Simulation summary

| crystal | symmetry | system | method | remark | result | lab value |
|---|---|---|---|---|---|---|
| enargite-type Cu3SbS4 | - | In on the Cu site (site 2 of 2), sublattice concentration 1/12 | r²SCAN | - | substitution energy -0.3 eV | - |
| Cs4Ag2PBi | Amm2, no. 38 | - | r²SCAN | - | lattice constant a 6.809 Å; lattice constant b 11.47 Å; lattice constant c 8.180 Å | - |
| RbCd4P2As | R-3m, no. 166 | neutral P monovacancy, 32-atom supercell, referenced to the pure elements | BEEF-vdW | doubtful: it includes the strain energy of another functional's geometry | formation energy 1.3 eV | - |
| YRuIrSi2 | I-4m2, no. 119 | - | HSE06 | - | formation energy -1.2 eV per atom | - |
| Heusler VNi2Ga | - | Mo on the vanadium site, sublattice concentration 1/8 | r²SCAN | - | density of states within about 0.4 eV of the Fermi level 0.851 states/eV per atom | - |
| triclinic cupric tungstate | - | Nb on the W site, sublattice concentration 1/4 | r²SCAN | not the ground state | lattice constant a 4.724 Å; lattice constant b 4.903 Å; lattice constant c 5.861 Å; mean distance from the doped site to its 6 nearest neighbours 2.014 Å; change in volume per atom 0.294 % | - |
| PbZrO3 | Pbam | Hf substituting for Zr, 1 in 8 | evGW0@r²SCAN | - | computed widest gap near the Fermi level 3.807 eV; computed gap between filled and empty levels 3.807 eV | - |
| Zr2TiMoZn2 | Cmmm, no. 65 | - | r²SCAN | - | transverse speed of sound in a polycrystal 2.612 km/s; elastic Debye temperature 335.8 K | - |
| Co3CuAu5In6 | Cm, no. 8 | closely spaced dopants | HISS | doubtful: it includes the strain energy of another functional's geometry | interaction energy of the pair (negative for attraction) -0.660 eV | - |
| hcp cobalt metal | - | (0001) facet, 6.0 Å thick film | PBEsol+DMFT | - | computed band gap 0.0 eV | bulk Co (P63/mmc): band gap = 0 eV (a metal, no gap) |
| MnAu5In | P4/mmm, no. 123 | Mg on the In site, sublattice concentration 1/4 | PBEsol+DMFT | - | largest lasting moment of a d shell in the paramagnet 3.938 μB; largest instantaneous moment of a d shell 4.008 μB | - |
| ordered CdS0.25Se0.5Te0.25 | I-42m, no. 121 | (100) facet, 9.2 Å thick film | HISS | doubtful: the cell's symmetry or starting geometry may have kept it from a lower structure | electron affinity 3.8 eV | - |